Computed values

According to PET-OMat-S (machine-learned potential), orthorhombic Ga3Al2As5 (space group Imm2) has an atomic volume of 23.7 Å3/atom. According to AM05, monoclinic W3TiN4 (space group Pm) has an electronic density of states near the Fermi level (within about 0.2 eV) of 0.209 states/eV per atom. At the PET-OMAD-S (machine-learned potential) level, trigonal Ba2NiPdO6 (space group P3m1) (remark: doubtful) shows a maximum zone-centre phonon frequency ω_max of the modelled cell of 608.4 cm⁻¹. At the DFT-r2SCAN level, rhombohedral ZrNbAlGa3 (space group R3m) shows an electronic density of states near the Fermi level (within about 0.4 eV) of 0.349 states/eV per atom, a maximum zone-centre phonon frequency ω_max of the modelled cell of 420.6 cm⁻¹ and a mixing energy relative to ZrNbAl4 and ZrNbGa4 in the F-43m structure of -26.52 meV/atom. According to DD-PBE0, trigonal Ba3SrTa2O9 (space group P-3m1) has a calculated electronic band gap of 5.62 eV. At the DFT-r2SCAN level, monoclinic RuPSe (space group P2_1/c) (under 12 GPa) (remark: without LO-TO splitting) shows a top zone-centre optical mode of 423 cm⁻¹. According to DFT-HSE06, hexagonal TaNiGa (space group P-6m2) (remark: doubtful: it includes the strain energy of another functional's geometry) has a formation enthalpy of -0.32 eV/atom. According to PET-MAD-S 1.6 (machine-learned potential), orthorhombic Cu2CdSnS2Se2 (space group Fmm2) has an atomic volume of 22.8 Å3/atom. According to DFT-PBEsol, orthorhombic B5NAs4 (space group Imm2) (remark: without LO-TO splitting) has a top zone-centre optical mode of 920 cm⁻¹. According to DD-RSH-CAM+SOC, triclinic LaSeO3F (space group P-1) has a calculated electronic band gap of 7.86 eV. According to DFT-r2SCAN, Sc4AsSb2Bi (space group P2/m) (-2.4% biaxial strain in the (001) plane) has a calculated electronic band gap of 0.00 eV. At the DFT (LDA) level, ScSbO4 (space group P21/c) (remark: doubtful: it includes the strain energy of another functional's geometry) shows a formation enthalpy of -2.70 eV/atom. At the DFT-HSE06 level, tetragonal MgZnO2 (space group I4_1/amd) ([001] axis strained uniaxially by -0.8%) shows a calculated lowest direct bandgap of 4.905 eV. When MgZnO2 (alloy, P63mc) is measured, the band gap is 4.5 eV (film). According to MACE-MPA-0 (machine-learned potential), rhombohedral Mg2Pb2SnS5 (space group R3m) has an atomic volume of 22.9 Å3/atom. At the DFT-r2SCAN level, hexagonal FrLuS2 (space group P6_3/mmc) shows an atomic volume of 28.6 Å3/atom. At the mTASK level, LiCrSe2 (space group R3m) shows a mh* (harmonic average over directions) of 0.807 m0 and a largest on-site spin moment of 3.535 μ_B.